Calculated properties

Crystal  Space group  Theory  Average volume per atom [Å³ per atom]  expt.
HfSSe  Cm  PBE+D3(BJ)  23.0  -
ordered Hf0.25Zr0.75O2  P-4m2, no. 115  PBE  11.5  -
Sc2InGaN4  Cmmm  PBE  11.6  -
As2SSeBrCl  Pm  PBE+D3(BJ)  23.7  -
ordered CuIn0.5Al0.5O2  C2/m, no. 12  PBEsol  11.8  -
ordered Sn0.5Ge0.5Se2  P2/m, no. 10  rev-vdW-DF2  24.5  -
BC8 Sn  -  CHGNet 0.3.0 (machine-learned potential)  33.6  Sn (I41/amd): volume = 27.05 Å³/atom (diffraction)
Cd3Ga2GeO8  Cm, no. 8  PBE  12.7  -
Bi2O2BrCl  Imma  PBE+D3(BJ)  19.9  -
ordered Ta0.5Nb0.5WSi4  Cmm2, no. 35  PET-OMat-S (machine-learned potential)  14.2  -
ordered Zn0.5Cd0.5Mn2S4  F-43m, no. 216  SevenNet-l3i5 (machine-learned potential)  17.5  -
Ge3Si5  Cm  GFN1-xTB (tight binding)  22.9  -